[PBE] YGa2 (P6/mmm), +2.4% biaxial strain in the (0001) plane: electronic density of states near the Fermi level (within about 0.2 eV) = 0.491 states/eV per atom, average vF = 5.873 10⁵ m/s
[PBEsol] L12 PtCu₃, uniaxial [001] strain of +2.4%: crystallographic density Dx = 12.92 g/cm^3, mean NN distance = 2.569 Å, d_min(Pt–first shell) = 2.569 Å, longest Pt–neighbour distance in the first coordination sphere = 2.613 Å, mean strain normal to the load axis = -0.945 %
[HSE06@PBE] zinc blende aluminum phosphide (F4̄3m, cubic): theoretical Eg^dir = 4.147 eV; vs experiment: smallest direct gap = 3.63 eV (zincblende, 4 K, optical)
[PBEsol] cubic strontium fluoride (Fm3̄m, cubic), (001) in-plane biaxial strain of -2.4%: E(ε) − E(0) = 8.937 meV per atom, mean in-plane stress σ∥ (positive = tensile) = -3.459 GPa
[PBEsol] trimolybdenum silicide (Pm3̄n, cubic), fixed V₃Si cell: mean NN distance = 2.394 Å, average distance from the Mo site to its 14 nearest neighbors = 2.703 Å
[WC] alpha-LiMgP: mean atomic volume = 18.0 Å³/atom
[r2SCAN+rVV10] CdInGaTe4 (I-4): theoretical VBM–CBM gap = 1.40 eV
[PBE] rock-salt ScS (Fm-3m), +0.75% uniaxial strain along [110]: mean atomic volume = 17.8 Å³/atom; vs experiment: unstrained ScS (Fm-3m): volume = 17.23 Å³/atom (diffraction)
[PBE] L12 trinickel silicide, under 6 GPa: average vF = 1.687 10⁵ m/s
[HSE06@PBE] MgCdSe₂ (R3m, rhombohedral), fixed MgZnSe₂ cell: theoretical VBM–CBM gap = 2.52 eV
[LAK] β-PbO2 (P42/mnm), at 6 GPa: mean atomic volume = 14.0 Å³/atom; vs experiment: PbO2 (P42/mnm) at ambient pressure: volume = 13.87 Å³/atom (diffraction)
[r²SCAN] RuNiSi₂ (P4/mmm, tetragonal): electronic density of states near the Fermi level (within about 0.2 eV) = 0.300 states/eV per atom, average vF = 5.063 10⁵ m/s